## N (nitrogen) (Immm), at 1.5 GPa
HSE06+D3 results
lattice parameter a: 3.424 angstrom
b lattice parameter: 4.418 angstrom
lattice constant c: 4.610 angstrom
crystallographic density Dx: 1.334 g/cm³
average nearest-neighbour interatomic distance: 1.102 angstrom
minimum distance from N to its nearest neighbors: 1.102 angstrom
measured: N2 (α-cubic, Pa-3) at ambient pressure: density = 1.0265 g/cm³ (20.6 K)

## plattnerite (lead dioxide)
r²SCAN results
lattice parameter a: 4.994 angstrom
lattice constant c: 3.412 angstrom
crystallographic density Dx: 9.335 g/cm³
average nearest-neighbour interatomic distance: 2.170 angstrom
minimum distance from O to its nearest neighbors: 2.170 angstrom
d_max from O to its first coordination shell: 2.183 angstrom
measured: a = 4.956, c = 3.388 Å (plattnerite (tetragonal, C4)), density = 9.3 g/cm³

## Cu2Nb (P6/mmm)
r²SCAN results
lattice parameter a: 4.264 angstrom
lattice constant c: 2.579 angstrom
crystallographic density Dx: 8.996 g/cm³
average nearest-neighbour interatomic distance: 2.501 angstrom

## Hf5Ga3 (P63/mcm), +0.8% biaxial strain in the (0001) plane
r²SCAN results
lattice parameter a: 8.006 angstrom
lattice constant c: 5.648 angstrom
crystallographic density Dx: 11.67 g/cm³
average nearest-neighbour interatomic distance: 2.763 angstrom
minimum distance from Ga to its nearest neighbors: 2.742 angstrom
d_max from Ga to its first coordination shell: 3.314 angstrom
measured: unstrained Hf5Ga3 (P63/mcm): a = 7.96, c = 5.678 Å (powder X-ray diffraction)

## AlInCu2Se4 (Fmm2)
r²SCAN results
lattice parameter a: 8.052 angstrom
b lattice parameter: 8.053 angstrom
lattice constant c: 11.35 angstrom
crystallographic density Dx: 5.278 g/cm³
average nearest-neighbour interatomic distance: 2.438 angstrom

## brownmillerite-type In2Sr2O5, +1.6% biaxial strain in the (100) plane
r²SCAN results
lattice parameter a: 15.64 angstrom
b lattice parameter: 6.176 angstrom
lattice constant c: 5.940 angstrom
crystallographic density Dx: 5.614 g/cm³
average nearest-neighbour interatomic distance: 2.180 angstrom
minimum distance from In to its nearest neighbors: 2.032 angstrom
measured: In2Sr2O5 (Ima2): a = 15.84, b = 6.049, c = 5.81 Å (diffraction, on the paper's own axes)

## CsCl-type RuSc
r²SCAN results
lattice parameter a: 3.200 angstrom
crystallographic density Dx: 7.400 g/cm³
average nearest-neighbour interatomic distance: 2.771 angstrom
measured: a = 3.203 Å (CsCl type), density = 7.4 g/cm³ (B2)

## CuCo2Hf4 (R-3m)
r²SCAN results
lattice parameter a: 4.432 angstrom
lattice constant c: 21.28 angstrom
crystallographic density Dx: 12.32 g/cm³
average nearest-neighbour interatomic distance: 2.638 angstrom
minimum distance from Co to its nearest neighbors: 2.597 angstrom
d_max from Co to its first coordination shell: 3.097 angstrom

## PdRuP (F-43m)
r²SCAN results
lattice parameter a: 5.558 angstrom
crystallographic density Dx: 9.226 g/cm³
average nearest-neighbour interatomic distance: 2.407 angstrom

## Ni5PtCoPd3 (Pm), +1.5% biaxial strain in the (001) plane
PBEsol results
lattice parameter a: 6.435 angstrom
b lattice parameter: 2.668 angstrom
lattice constant c: 7.438 angstrom
crystallographic density Dx: 11.57 g/cm³
average nearest-neighbour interatomic distance: 2.516 angstrom
minimum distance from Ni to its nearest neighbors: 2.457 angstrom

## C18Br6 (Fdd2)
r2SCAN+D3(BJ) results
lattice parameter a: 13.62 angstrom
b lattice parameter: 21.74 angstrom
lattice constant c: 12.54 angstrom
crystallographic density Dx: 2.488 g/cm³
average nearest-neighbour interatomic distance: 1.431 angstrom
minimum distance from C to its nearest neighbors: 1.230 angstrom
measured: a = 13.647, b = 21.689, c = 12.508 Å (150 K, diffraction, on the paper's own axes)

## C6N6O3 (P2_1)
r2SCAN+D3(BJ) results
lattice parameter a: 5.835 angstrom
b lattice parameter: 7.590 angstrom
lattice constant c: 9.090 angstrom
crystallographic density Dx: 1.767 g/cm³
average nearest-neighbour interatomic distance: 1.257 angstrom
interaxial angle β in the conventional cell: 107.7 deg
measured: a = 6.093, b = 7.504, c = 9.297 Å (293 K, on the paper's own axes)

## Cu7Ni5 (P3m1), +2.4% biaxial strain in the (0001) plane
PBEsol results
lattice parameter a: 2.543 angstrom
lattice constant c: 24.12 angstrom
crystallographic density Dx: 9.076 g/cm³
average nearest-neighbour interatomic distance: 2.473 angstrom
minimum distance from Ni to its nearest neighbors: 2.428 angstrom
d_max from Ni to its first coordination shell: 2.543 angstrom

## Y2La2Ge2O (I4/mmm)
PBEsol results
lattice parameter a: 4.526 angstrom
lattice constant c: 16.12 angstrom
crystallographic density Dx: 6.205 g/cm³
average nearest-neighbour interatomic distance: 2.657 angstrom

## Zn5MgSe2Te4 (P3m1), -2.4% biaxial strain in the (0001) plane
HSE06 results
lattice parameter a: 4.162 angstrom
lattice constant c: 21.41 angstrom
crystallographic density Dx: 5.269 g/cm³
average nearest-neighbour interatomic distance: 2.562 angstrom
minimum distance from Se to its nearest neighbors: 2.464 angstrom
d_max from Se to its first coordination shell: 2.522 angstrom

## AlFeSc2C (P4/mmm)
r²SCAN results
lattice parameter a: 4.545 angstrom
lattice constant c: 3.639 angstrom
crystallographic density Dx: 4.081 g/cm³
average nearest-neighbour interatomic distance: 2.219 angstrom
minimum distance from Fe to its nearest neighbors: 1.820 angstrom
d_max from Fe to its first coordination shell: 1.820 angstrom

## SnFe6Si (P4/mmm)
PBEsol results
lattice parameter a: 3.964 angstrom
lattice constant c: 6.046 angstrom
crystallographic density Dx: 8.423 g/cm³
average nearest-neighbour interatomic distance: 2.455 angstrom
minimum distance from Fe to its nearest neighbors: 2.415 angstrom
d_max from Fe to its first coordination shell: 3.023 angstrom

## CuCoP2O7 (C2)
PBEsol results
lattice parameter a: 6.543 angstrom
b lattice parameter: 8.183 angstrom
lattice constant c: 4.506 angstrom
crystallographic density Dx: 4.221 g/cm³
average nearest-neighbour interatomic distance: 1.617 angstrom
interaxial angle β in the conventional cell: 104.8 deg

## C6H8Cl2N2Ni (P2/c), at 4.5 GPa
r2SCAN+rVV10 results
lattice parameter a: 6.358 angstrom
b lattice parameter: 9.866 angstrom
lattice constant c: 6.244 angstrom
crystallographic density Dx: 2.270 g/cm³
average nearest-neighbour interatomic distance: 1.248 angstrom
minimum distance from Cl to its nearest neighbors: 2.125 angstrom

## NbNaS2 (P-6m2), -3% biaxial strain in the (0001) plane
HSE06 results
lattice parameter a: 3.283 angstrom
lattice constant c: 7.256 angstrom
crystallographic density Dx: 4.413 g/cm³
average nearest-neighbour interatomic distance: 2.548 angstrom
minimum distance from S to its nearest neighbors: 2.466 angstrom
d_max from S to its first coordination shell: 2.466 angstrom

## LaAuSbBi (Pmm2), -2% uniaxial strain along [001]
r²SCAN results
lattice parameter a: 4.593 angstrom
b lattice parameter: 4.596 angstrom
lattice constant c: 10.31 angstrom
crystallographic density Dx: 10.17 g/cm³
average nearest-neighbour interatomic distance: 3.084 angstrom
minimum distance from Bi to its nearest neighbors: 2.974 angstrom

## bcc uranium
r²SCAN results
lattice parameter a: 3.404 angstrom
crystallographic density Dx: 20.05 g/cm³
average nearest-neighbour interatomic distance: 2.948 angstrom
measured: a = 3.524 Å (γ, A2, high-temperature phase), density = 18.06 g/cm³ (γ, bcc, high-temperature phase)

## Pd6FeHf (P4/mmm), -2.4% biaxial strain in the (001) plane
PBEsol results
lattice parameter a: 3.802 angstrom
lattice constant c: 7.992 angstrom
crystallographic density Dx: 12.54 g/cm³
average nearest-neighbour interatomic distance: 2.689 angstrom
minimum distance from Hf to its nearest neighbors: 2.689 angstrom
d_max from Hf to its first coordination shell: 2.792 angstrom

## Zr4Mg5 (I4/mmm), +2% biaxial strain in the (110) plane
r²SCAN results
lattice parameter a: 9.809 angstrom
lattice constant c: 4.340 angstrom
crystallographic density Dx: 3.872 g/cm³
average nearest-neighbour interatomic distance: 3.107 angstrom
minimum distance from Zr to its nearest neighbors: 3.083 angstrom
d_max from Zr to its first coordination shell: 3.331 angstrom

## face-centered tetragonal indium, +3% uniaxial strain along [001]
r²SCAN results
lattice parameter a: 3.211 angstrom
lattice constant c: 5.162 angstrom
crystallographic density Dx: 7.162 g/cm³
average nearest-neighbour interatomic distance: 3.211 angstrom
minimum distance from In to its nearest neighbors: 3.211 angstrom
d_max from In to its first coordination shell: 3.438 angstrom
measured: unstrained In (face-centred tetragonal, I4/mmm): density = 7.3 g/cm³ (293.2 K); unstrained In (tetragonal, I4/mmm): a = 3.25, c = 4.95 Å

## Sn2NiCu2Ag3 (R3m)
r²SCAN results
lattice parameter a: 4.485 angstrom
lattice constant c: 22.43 angstrom
crystallographic density Dx: 9.521 g/cm³
average nearest-neighbour interatomic distance: 2.655 angstrom
minimum distance from Cu to its nearest neighbors: 2.602 angstrom
d_max from Cu to its first coordination shell: 3.278 angstrom

## Sn2PbBaO6 (Pmm2), -4.5% biaxial strain in the (010) plane
r²SCAN results
lattice parameter a: 3.935 angstrom
b lattice parameter: 8.496 angstrom
lattice constant c: 3.934 angstrom
crystallographic density Dx: 8.559 g/cm³
average nearest-neighbour interatomic distance: 2.134 angstrom
minimum distance from Pb to its nearest neighbors: 2.545 angstrom

## PtPd2Ti3Ge2Si (Amm2), +3% uniaxial strain along [001]
r²SCAN results
lattice parameter a: 3.653 angstrom
b lattice parameter: 11.30 angstrom
lattice constant c: 6.720 angstrom
crystallographic density Dx: 8.679 g/cm³
average nearest-neighbour interatomic distance: 2.551 angstrom
minimum distance from Pd to its nearest neighbors: 2.477 angstrom

## 9R-BaRuO3 (R-3m), +0.75% uniaxial strain along [1-100]
r²SCAN results
lattice parameter a: 5.782 angstrom
lattice constant c: 21.55 angstrom
crystallographic density Dx: 6.895 g/cm³
average nearest-neighbour interatomic distance: 2.168 angstrom
minimum distance from O to its nearest neighbors: 1.973 angstrom
d_max from O to its first coordination shell: 2.009 angstrom
measured: unstrained BaRuO3 (9R, R-3m): a = 5.747, c = 21.602 Å

## CaCoNi2Ga4 (R-3m)
PBEsol results
lattice parameter a: 3.993 angstrom
lattice constant c: 26.66 angstrom
crystallographic density Dx: 6.704 g/cm³
average nearest-neighbour interatomic distance: 2.512 angstrom

## NbZr3CN3 (Amm2)
r²SCAN results
lattice parameter a: 3.234 angstrom
b lattice parameter: 6.466 angstrom
lattice constant c: 9.142 angstrom
crystallographic density Dx: 7.307 g/cm³
average nearest-neighbour interatomic distance: 2.249 angstrom

## C22H18B2 (P2_1/c), at 2 GPa
HSE06+D3 results
lattice parameter a: 3.765 angstrom
b lattice parameter: 9.934 angstrom
lattice constant c: 18.50 angstrom
crystallographic density Dx: 1.459 g/cm³
average nearest-neighbour interatomic distance: 1.165 angstrom
minimum distance from H to its nearest neighbors: 1.080 angstrom